According to LAK, Cs3Bi2Br9 in P-3m1 has an a-axis length of 8.010 Å and a unit-cell parameter c of 9.965 Å. In the lab, Cs3Bi2Br9 (P-3m1) shows a = 7.969, c = 9.858 Å (trigonal (I), 300 K, powder XRD). According to DFT-LDA, Pt2Si in I4/mmm has an a-axis length of 3.907 Å and a unit-cell parameter c of 5.900 Å. As measured, it has a = 3.948, c = 5.963 Å (diffraction).